{"compound": "AgTiO(BO3)", "space_group": "P6_3", "method": "r2SCAN, static, by perturbation theory", "powder's static d [pm/V]": 12.41, "static d for like polarisations in the best direction [pm/V]": 18.71}
{"compound": "alpha-UO3", "space_group": "P-3m1", "method": "r2SCAN+rVV10", "volume [Å³/atom]": 12.7, "measured": "UO3 (Pm-3m): volume = 18.06 Å³/atom (diffraction)"}
{"compound": "HfIrGe", "space_group": "Pnma", "method": "r2SCAN meta-GGA", "volume [Å³/atom]": 16.4}
{"compound": "MgCu2", "space_group": "Fd-3m", "method": "r2SCAN meta-GGA", "volume [Å³/atom]": 14.0, "measured": "volume = 14.42 Å³/atom (diffraction)"}
{"compound": "zinc thiogallate", "space_group": "I-42m", "method": "r2SCAN meta-GGA", "density [g/cm³]": 3.80, "energy above competing phases [meV/atom]": 8, "cohesive energy [eV/atom]": 3.59, "measured": "ZnGa2S4 (phase not stated): density = 3.75 g/cm³ (direct experimental density, not x-ray)"}
{"compound": "ZrGeTe3Se", "space_group": "P2_1/m", "method": "r2SCAN+rVV10", "density [g/cm³]": 5.74, "energy above competing phases [meV/atom]": 32, "cohesive energy [eV/atom]": 4.05}
{"compound": "KBa4Sb3O", "space_group": "I4/mcm", "method": "r2SCAN+rVV10", "computed least direct gap [eV]": 1.34}
{"compound": "AgSbP2Se6", "space_group": "R-3", "method": "r2SCAN meta-GGA", "volume [Å³/atom]": 26.8}